First-principles data

| Compound | Symmetry | Case | Theory | Remark | Result | experimental value |
|---|---|---|---|---|---|---|
| ZnMn | Pm3̄m, No. 221 | - | DFT-PBEsol | - | net magnetic moment μ 1.4 Bohr magnetons per atom | - |
| MoN | P63mc | at 8 GPa | DFT-PBE | - | mean atomic volume 11 A^3/atom | - |
| TiWCSi | R3m, No. 160 | - | PET-OMAD-S (machine-learned potential) | - | mean atomic volume 13 A^3/atom | - |
| ScAlIn2O6 | R3 | -1.2% biaxial strain in the (10-10) plane | DFT-PBEsol | doubtful | orientationally averaged effective hole mass (harmonic average) 2.734 m_e | - |
| Zr₃Mn₄Si₆ | I4/mmm, No. 139 | - | DFT-PBE | - | theoretical band gap on the k-point mesh, which may exceed the true gap (0 if below 0.1 eV) 0.00 eV | - |
| InPO₄ | Pnma, No. 62 | uniaxially strained by +2.4% along [010] | DFT (LDA) | - | E_strain 2.933 meV/atom; applied uniaxial stress (σ > 0 for tension) 3.273 GPa | - |
| ScPb₂SbO₆ | Amm2, No. 38 | - | DFT-r2SCAN | - | ΔHf -2.0 eV/atom | - |
| AlGaAsSb | P3m1, No. 156 | ε = +1.6% along [0001], all other strain components zero | DFT-PBE | - | E_strain 2.381 meV/atom; applied uniaxial stress (σ > 0 for tension) 1.833 GPa | - |
| VSi₃ | Pm3̄n, No. 223 | at the lattice parameters of VGe₃ | DFT-r2SCAN | - | net magnetic moment μ 0.4 Bohr magnetons per atom | - |
| AlBN₂ | Cm, No. 8 | - | DFT-HSE06 | - | theoretical Eg 3.7 eV | - |
| MoWS₂Se₂ | P6̄m2, No. 187 | - | GFN1-xTB (tight binding) | - | electron effective mass m* 0.59 m_e | - |
| PbK₂O₂ | Immm, No. 71 | - | DFT-PBEsol | - | ΔHf -1.0 eV/atom | - |
| Hg₃Sr₃As₂P | P6̄, No. 174 | - | DFT-PBE | - | calculated density 7.178 g cm⁻³; average nearest-neighbour interatomic distance 3.079 Å; unit-cell parameter a 7.945 Å; unit cell dimension c 4.424 Å; avg. NN distance at the Sr site (11 neighbors) 3.423 Å | - |
| Ga2TeSe | - | sheet | DFT (LDA) | doubtful | ionization energy 5.7 eV | - |
| ordered Ge₀.₇₅Si₀.₂₅O₂ | Pmmm, No. 47 | - | rigid-ion Morse (force field) | - | mean atomic volume 9 A^3/atom | - |
| VTi₃O₆ | Pm, No. 6 | uniaxially strained by +2% along [010] | PET-OMat-S (machine-learned potential) | doubtful: it relaxed to a cell whose proportions differ from the given one's by over 8% | mean atomic volume 12 A^3/atom | - |
| VNb₂TaO₁₀ | Pm, No. 6 | uniaxially strained by -0.75% along [100] | r2SCAN+D3(BJ) | - | longest center-to-vertex distance in the Ta coordination polyhedron 2.164 Å; average strain perpendicular to the loading direction 0.298 % | - |
| ZrTiO4 | P21/m | at 6 GPa | GLLB-SC | doubtful: the cell's symmetry or starting geometry may have kept it from a lower structure | theoretical Eg 5.1 eV | ZrTiO4 (alloy, Pbcn) at ambient pressure: band gap = 3.65 eV (diffuse reflectance at room temperature) |
| ZnPbF₄ | Cmc2₁, No. 36 | - | PET-MAD-S 1.6 (machine-learned potential) | - | ΔHf -2.6 eV/atom | - |
| CrYO₃ | Pnma, No. 62 | +1.5% (001) biaxial strain | DFT-PBEsol | not the ground state | largest local spin magnetic moment μ_spin 2.340 μ_B; E_strain 4.816 meV/atom; avg. in-plane stress (+ = tension) 4.789 GPa | unstrained CrYO3 (Pnma): ordered moment = 2.96 μB (for Cr, 4.2 K) |
| MoAs₂ | I4/mmm, No. 139 | - | PBE+D3(BJ) | doubtful | mean carrier speed at the Fermi energy 5.558 10⁵ m/s | - |
| Zr2GeSiO8 | P-4m2 | +3% biaxial strain in the (100) plane | DFT-PBEsol | - | mean atomic volume 25 A^3/atom | - |
| SnSi₅C₂Ge₄ | Pm, No. 6 | -0.5% (001) biaxial strain | PET-OMAD-S (machine-learned potential) | - | mean atomic volume 17 A^3/atom | - |
| W6ZnSiSe6 | P-6 | - | PET-OMAD-S (machine-learned potential) | without LO-TO splitting | ω_max(Γ) 250 cm-1 | - |
| ZnCdMgO₃ | Cm, No. 8 | - | DFT-PBEsol | - | ΔHf -1.7 eV/atom | - |
| ordered Hf₀.₅Ti₀.₅O₂ | Cm, No. 8 | +2% (010) biaxial strain | DFT-PBE | doubtful | electron effective mass m* 3.82 m_e | - |
| TiW | Pm-3m | - | MACE-MPA-0 (machine-learned potential) | - | mean atomic volume 16 A^3/atom | - |
| TiBr2 | Fm-3m | - | DFT-PBEsol | - | net magnetic moment μ 0.7 Bohr magnetons per atom | - |
| rock-salt TiN | - | uniaxially strained by +0.75% along [110] | MEAM (force field) | - | E_strain 0.693 meV/atom; applied uniaxial stress (σ > 0 for tension) 3.086 GPa | - |
| SnMn₃O | P4̄m2, No. 115 | - | PET-OMat-S (machine-learned potential) | doubtful: it relaxed to a cell whose proportions differ from the given one's by over 8% | mean atomic volume 17 A^3/atom | - |
| InAlAsSb | Pmm2 | +2.4% biaxial strain in the (001) plane | DFT-PBE | - | longest center-to-vertex distance in the As coordination polyhedron 2.709 Å; out-of-plane strain normal to (001) -2.466 % | - |
| SnNi₂Sr₂ | C2/c, No. 15 | - | DFT-PBE | - | mean atomic volume 24 A^3/atom | - |